First-principles data

r2SCAN+rVV10 predicts that CdGa2SnP4 (space group P-42m) has a B0 of 78 GPa.
r2SCAN+U predicts that Cs3CuO3 (space group P2_1/c) has a B0 of 29 GPa.
r2SCAN gives BaCd2Sb2 (space group P-3m1) a B0 of 41 GPa.
r2SCAN+rVV10 predicts that Sc15Os5C19 (space group P2/m) has a B0 of 197 GPa.
Measurements on CrNbO4 (alloy, P42/mnm) find a bulk modulus of 180 GPa. r2SCAN+U predicts that CrNbO4 (space group I4_1md) has a B0 of 223 GPa.
r2SCAN+rVV10 gives TmCuZnS3 (space group R3m) a B0 of 85 GPa.
r2SCAN+rVV10 predicts that CsAlTe2 (space group I4/mcm) has a B0 of 21 GPa.
r2SCAN predicts that K2Rh2Zn4As5 (space group I4/mmm) has a B0 of 44 GPa.
r2SCAN+rVV10 predicts that HfNbONS2 (space group R3m) has a B0 of 62 GPa.
r2SCAN+rVV10 gives GaAlN2 (space group Pmn21) a B0 of 206 GPa.
When YCI (C2/m) is measured, the bulk modulus is 37 GPa (layered monoclinic C2/m, 300 K, neutron powder diffraction under pressure). r2SCAN+D4 predicts that YCI (space group C2/m) has a B0 of 27 GPa.
r2SCAN+D4 predicts that TiSe5 (space group P2_1/m) has a B0 of 18 GPa.
r2SCAN gives CaIn2SnN4 (space group I-42m) a B0 of 124 GPa.
r2SCAN gives Li2Ga3AlAs2Te4 (space group Cm) a B0 of 39 GPa.
r2SCAN gives CaLuAlSi2 (space group Pnma) a B0 of 82 GPa.
r2SCAN gives SnV2O7 (space group Pa-3) a B0 of 67 GPa.